Calculated properties

In the lab, FeS (P63/mmc) shows a volume of 14.47 Å³/atom (diffraction).
Q: What does PET-OMat-S (machine-learned potential) give for hexagonal iron(II) sulfide (FeS) (P6$_{3}$/mmc, #194) (remark: doubtful: it relaxed to a cell whose proportions differ from the given one's by over 8%)?
A: The volume is 14.1 Å³ per atom.